First-principles data

We ran DFT (PBE) on the Fe-Cu-In-Al compound Fe2Cu2InAl [P-6m2, no. 187] (P = 5 GPa) and found that its magnetic moment per atom is 0.7 μB/atom.
When a nanosheet of VSe2 (vanadium diselenide) (+0.5% in-plane biaxial strain) is calculated with HSE06 hybrid DFT (remark: not the ground state; doubtful), the magnetic moment per atom is 0.3 μB/atom.
We ran r2SCAN meta-GGA on EuGeP2 [P3m1, no. 156] and found that its magnetic moment per atom is 1.7 μB/atom.
When the Co-Pt-Pd compound Co2PtPd [Pmmm, no. 47] ((001)-plane biaxial strain: +1.5%) is calculated with revTPSS, the magnetic moment per atom is 1.1 μB/atom.
When a nanosheet of CoTiO2Br2 is calculated with WC, the magnetic moment per atom is 0.5 μB/atom.
When the Ni-Fe compound Ni3Fe [R-3m, no. 166] ((0001)-plane biaxial strain: +1%) is calculated with DFT (PBEsol), the magnetic moment per atom is 1.1 μB/atom. Experimentally, unstrained Ni3Fe (Pm-3m) has a saturation moment per atom of 1.183 μB (magnetic induction).
We ran DFT (PBE) on a nanosheet of vanadium molybdenum sulfide VMo2S6 (fixed VSn2S6 cell) and found that its magnetic moment per atom is 0.1 μB/atom.
We ran r2SCAN meta-GGA on MnFePtNi [Pmmm] (+2% biaxial strain in the (100) plane) (remark: not the ground state) and found that its magnetic moment per atom is 1.9 μB/atom.
When the sodium cobalt oxide Na4Co2O5 [P21/c, no. 14] is calculated with r2SCAN meta-GGA, the magnetic moment per atom is 0.0 μB/atom.
When the lanthanum chromium germanide LaCrGe3 [P63/mmc, no. 194] (ferromagnetic configuration) is calculated with DFT (PBE), the magnetic moment per atom is 0.3 μB/atom. Measurements on LaCrGe3 (hexagonal, P63/mmc) find a saturation moment per atom of 0.25 μB.
When MoVS2Se2 [P-6m2, no. 187] is calculated with SCAN, the magnetic moment per atom is 0.2 μB/atom.
When the niobium molybdenum oxide NbMoO5 [Amm2, no. 38] ((001)-plane biaxial strain: +2.4%) is calculated with DFT-LDA, the magnetic moment per atom is 0.1 μB/atom.
We ran DFT-LDA on the titanium molybdenum rhenium sulfide TiMo2ReS8 [P3m1, no. 156] and found that its magnetic moment per atom is 0.0 μB/atom.
When AlBi2FeO6 [R3] is calculated with rSCAN, the magnetic moment per atom is 0.5 μB/atom.
We ran DFT (PBEsol) on the Fe-Co-Pd compound FeCoPd2 [Fm-3m, no. 225] and found that its magnetic moment per atom is 1.4 μB/atom.
We ran mBJ on CuMn2AsSe4 [Cm] and found that its magnetic moment per atom is 0.0 μB/atom.